With PBE0@PBE, we obtain for TlYS2 (R-3m) a calculated electronic band gap of 2.76 eV.

With PBE, we obtain for HgZnSTe (No. 156) (remark: doubtful: it includes the strain energy of another functional's geometry) an enthalpy of formation of -0.34 eV/atom.

Experiment gives BN (hexagonal (layered), P63/mmc) a smallest direct gap of 6.42 eV (film, 300 K, photocurrent excitation spectroscopy). Calculations on w-BN (under biaxial strain of -2.25% in the (0001) plane, other dimensions fixed) with B3PW91 yield a calculated Eg^dir of 10.13 eV.

With WC, we obtain for WRe3Se2Te6 (No. 156) an electronic DOS in a window of about ±0.4 eV centered on the Fermi energy of 0.657 states/eV per atom and a spin polarization near the Fermi level of 7.27 %.